Calculated properties

Within r²SCAN, manganese aluminum boride MAB phase [No. 65] (spin-restricted) is found to have an average volume per atom of 8.8 Å³ per atom. As measured, Mn2AlB2 (Cmmm) has a volume of 9.35 Å³/atom (diffraction).
Within r²SCAN, the (101) surface of Sr5Cu2O8 [I4/mmm] (remark: may be polar) is found to have a surface energy γ of 1.17 J/m^2.
Within diffusion Monte Carlo on cohesion (with LDA's fixed nodes), orthorhombic As2Se5 (arsenic pentaselenide) [No. 43] is found to have an atomisation energy per atom calculated with diffusion QMC of 2.67 eV per atom.
Within r²SCAN, a (10-10) slab of wurtzite boron phosphide is found to have a surface energy γ of 1.59 J/m^2.
orthorhombic Ca5Al2Bi6 [No. 55] was studied in ab initio molecular dynamics (r2SCAN+rVV10, at a learned potential's melting point) (remark: with its light atoms made heavier), where its average atomic diffusion coefficient in the melt at the calculated melting point (AIMD) equals 1.5 10⁻⁵ cm²/s.
A (01-14) slab of trigonal Y3ZnIn2 [No. 164] was studied in r²SCAN, where its WF equals 3.66 eV.
TbFeO3 [Pnma] was studied in r2SCAN+U, where its energy gain ΔE of the spin-spiral (SS) state vs. the lowest collinear state equals 0.0 meV per magnetic atom, its share of the cost of twisting the spins removed by exchange frustration equals 15 %, its canting angle from collinear alignment of the spin spiral's closest spins that rotate relative to each other equals 0.00 ° and its twist rate of the spin spiral equals 0 ° per nm.
monoclinic Sr2O(CN2) [No. 15] was studied in r²SCAN, where its E_f equals -1.59 eV per atom.
tetragonal Fe4Al3 [No. 139] was studied in r²SCAN, where its modulus of rigidity equals 75 GPa and its Young's modulus of elasticity equals 192 GPa.
Within r²SCAN, a (10-10) slab of 8H-silicon carbide is found to have a surface energy γ of 3.79 J/m^2. Experiment gives SiC (hexagonal, P63mc) a mean surface energy of 3 J/m².
trigonal ZrTa2C3 [No. 164] was studied in revTPSS, where its average volume per atom equals 11.6 Å³ per atom.
Within PBEsol+DMFT at 600 K, paramagnetic, quadruple perovskite CaCu3Mn4O12 [No. 204] (double counting: following, kelvin: 600) is found to have a paramagnetic DMFT band gap of 1.4 eV, a largest long-time local moment (z component, paramagnetic DMFT) of 2.90 μB and a highest DMFT-calculated instantaneous local moment along the quantization axis of 3.12 μB.
triclinic Na2Cu5Si4O14 [No. 2] was studied in PBEsol+DMFT at 600 K, where its smaller of the magnetic-ion shares of the valence and conduction band edge states in DMFT, taken as 0 when no gap exists or a wide band sets it equals 46 %.
Within r2SCAN+U, Sr2CuTeO6 [I4/m] is found to have a K0 of 134 GPa.
Within r²SCAN, tetragonal ordered Hf0.5Ti1.5As [No. 107] is found to have a mass density of 7.86 g/cm^3, a formation energy with respect to competing phases of 16 meV/atom, a cohesive energy per atom of 5.31 eV per atom and a D(EF) of 0.50 per eV per atom.
rhombohedral Y3InO6 [No. 148] was studied in HSE06, where its theoretical band gap Eg equals 5.20 eV. When Y1.5In0.5O3 (alloy, Ia-3) is measured, the band gap is 4.7 eV (film, UV-vis transmission).